{"formula": "orthorhombic RuRh2Ni3Al6", "sg": "Pmm2", "xc": "SevenNet-0 (machine-learned potential)", "bulk modulus [GPa]": 170}
{"formula": "antiperovskite Rb3AuO", "xc": "SevenNet-0 (machine-learned potential)", "bulk modulus [GPa]": 20}
{"formula": "trigonal AuGaSe2", "sg": "P3m1", "xc": "SevenNet-l3i5 (machine-learned potential)", "bulk modulus [GPa]": 46}
{"formula": "B2 NiAl", "sg": "Pm-3m", "xc": "LDA", "bulk modulus [GPa]": 190, "experimental value": "bulk modulus 158 GPa"}
{"formula": "Mg3ZnO4", "sg": "Cmmm", "xc": "PBEsol", "bulk modulus [GPa]": 167}
{"formula": "rhombohedral InAlO3", "sg": "R3c", "xc": "PBE", "bulk modulus [GPa]": 167}
{"formula": "Sc2AlN3", "sg": "I-4m2", "xc": "PBEsol", "bulk modulus [GPa]": 162}
{"formula": "Ge9Sn", "sg": "R3m", "xc": "PBE", "bulk modulus [GPa]": 55}